Q: What does PET-OMat-S (machine-learned potential) give for CaHgI2 (R-3m, no. 166)?
A: The elastic tensor component C44 is 0.68 GPa, the Poisson's ratio from the Hill-averaged bulk and shear moduli is 0.256, the longitudinal wave speed c_L in a polycrystal is 1.347 km s⁻¹, the polycrystalline shear wave velocity is 0.772 km s⁻¹ and the elastic-constant Debye temperature T_D is 69.93 K.

Task: estimate the DFT (PBEsol) result for Ga2PdY (R-3m, no. 166).
Answer: bulk modulus B_0 96 GPa

Q: What does DFT (PBEsol) give for Li2NaRh3Sn3Zr3 (Imm2, no. 44)?
A: The polycrystalline shear wave velocity is 2.917 km s⁻¹ and the elastic-constant Debye temperature T_D is 377.6 K.

Q: What does DFT (PBEsol) give for Cd2MgPbSSe3 (Pm, no. 6)?
A: The m_e* is 0.24 m0.

Q: What does HSE06 hybrid DFT give for Pb2SeSnTe2 (Imm2, no. 44)?
A: The theoretical minimum direct band gap is 0.530 eV and the hole conductivity effective mass (directional harmonic mean) is 0.092 m0.

Task: estimate the r2SCAN+D4 result for Al5AsN2P2 (I-4m2, no. 119) (P = 1.5 GPa).
Answer: lowest ω_opt(Γ) (< 0 if imaginary) 84.25 cm⁻¹, ⟨ε_∞⟩ 7.098, n_∞ (orientational average) 2.664 and birefringence Δn (n_e − n_o) 0.095

Task: estimate the DFT (PBEsol) result for As2CdP2Sn2Zn (C2, no. 5) (+3% [001] uniaxial strain) (remark: without LO-TO splitting).
Answer: highest phonon wavenumber at q = 0 (without LO–TO splitting) 318 cm⁻¹

Task: estimate the r2SCAN+D4 result for CdF6SrZn (P312, no. 149) (biaxial ε_∥ = -1%, (0001) plane).
Answer: theoretical energy band gap 4.90 eV

Task: estimate the rVV10 result for HfNbSe3Te (P3m1, no. 156).
Answer: volume 25.4 Å³ per atom

Q: What does HSE06 hybrid DFT give for hexagonal perovskite Ba5O15Ta4 (+1.6% [1-100] uniaxial strain)?
A: The theoretical energy band gap is 4.61 eV.
Experimentally, unstrained Ba5O15Ta4 (layered perovskite type, P-3m1) has a band gap of 3.9 eV (powder).

Q: What does DFT-LDA give for AlCu2Ni (P4/mmm, no. 123) (remark: without LO-TO splitting)?
A: The highest phonon wavenumber at q = 0 (without LO–TO splitting) is 333 cm⁻¹.

Task: estimate the HSE06 hybrid DFT result for C2CrMoTaV (P4mm, no. 99) (+2% [110] uniaxial strain, lateral dimensions fixed).
Answer: theoretical energy band gap 0.00 eV

Task: estimate the PET-OMAD-S (machine-learned potential) result for Cu5W (P-62m, no. 189).
Answer: bulk modulus B_0 180 GPa

Q: What does vdW-DF-cx give for GeS4SrZn (I-4, no. 82)?
A: The hole conductivity effective mass (directional harmonic mean) is 0.936 m0.

Task: estimate the OFR2 result for BaNbP2O8 (C2/m) (+2.25% uniaxial strain along [100]) (remark: doubtful: a missing or small moment may come from starting with too little spin, or none).
Answer: density of electronic states g(E) within roughly 0.4 eV on either side of the Fermi level 0.498 states/eV per atom

Task: estimate the r2SCAN meta-GGA result for Al2CdTe4 (I422, no. 97).
Answer: volume 31.1 Å³ per atom

Q: What does HSE06 hybrid DFT give for D022 Al3Ta (I4/mmm, no. 139) (biaxial ε_∥ = +1%, (001) plane)?
A: The lowest ω_opt(Γ) (< 0 if imaginary) is 163.2 cm⁻¹.

Q: What does HSE06 hybrid DFT give for β-cristobalite-type GeO2 (I-42d, no. 122) (+2.4% [001] uniaxial strain)?
A: The ⟨ε_⊥⟩ is -1.064 %.

Task: estimate the vdW-DF2 result for InS2Tl-II.
Answer: volume 27.8 Å³ per atom
When it is measured, the volume is 23.39 Å³/atom (diffraction).

Q: What does r2SCAN meta-GGA give for TiNiAgAl (F-43m) (at 8 GPa)?
A: The theoretical energy band gap is 0.00 eV.

Task: estimate the r2SCAN meta-GGA result for Bi3CsMgZn3 (Pmm2, no. 25).
Answer: lowest ω_opt(Γ) (< 0 if imaginary) -29.34 cm⁻¹

Task: estimate the r2SCAN meta-GGA result for Si4Sn (R-3m, no. 166).
Answer: theoretical minimum direct band gap 0.575 eV

Q: What does HSE06 hybrid DFT give for ClCsO2 (C2/c, no. 15)?
A: The theoretical minimum direct band gap is 4.731 eV and the hole conductivity effective mass (directional harmonic mean) is 4.088 m0.

Task: estimate the HSE06 hybrid DFT result for AlNbPd2 (P4/mmm, no. 123) (P = 4 GPa) (remark: without LO-TO splitting).
Answer: highest phonon wavenumber at q = 0 (without LO–TO splitting) 320 cm⁻¹

Q: What does r2SCAN meta-GGA give for BaMgNa2 (Fm-3m, no. 225) (at the lattice parameters of BaCa2Mg)?
A: The density of electronic states g(E) within roughly 0.2 eV on either side of the Fermi level is 1.008 states/eV per atom, the average Fermi velocity is 3.654 10⁵ m/s, the Drude ħω_p (rms average over x, y and z) is 3.518 eV and the directionally averaged resistivity–mean free path product is 20.27 10⁻¹⁶ Ω m².

Task: estimate the rSCAN result for SrPtAs (P63/mmc).
Answer: volume 23.8 Å³ per atom

Q: What does optB88-vdW give for Na2TeI6 (P-31m) (on the lattice of Ag2TeI6)?
A: The lowest ω_opt(Γ) (< 0 if imaginary) is 28.96 cm⁻¹.

Q: What does r2SCAN meta-GGA give for Al4Ga3InLa2 (Amm2, no. 38) (+0.8% [001] uniaxial strain)?
A: The longest In–neighbour distance in the first coordination sphere is 2.757 Å and the ⟨ε_⊥⟩ is -0.305 %.

Q: What does SevenNet-l3i5 (machine-learned potential) give for In4LuSc3 (I4/mmm, no. 139)?
A: The ΔH_f is -0.45 eV per atom.

Q: What does DFT-LDA give for N3NbTiW (P-6, no. 174)?
A: The density of electronic states g(E) within roughly 0.2 eV on either side of the Fermi level is 0.073 states/eV per atom.

Q: What does PET-OMat-S (machine-learned potential) give for SnSiO4 (I-4) (-3.6% uniaxial strain along [100])?
A: The elastic strain energy is 2.645 meV atom⁻¹ and the uniaxial stress (tension positive) is -1.247 GPa.

Q: What does HSE06 hybrid DFT give for Mo3Pt2Ta3 (R32, no. 155)?
A: The ΔH_f is -0.35 eV per atom.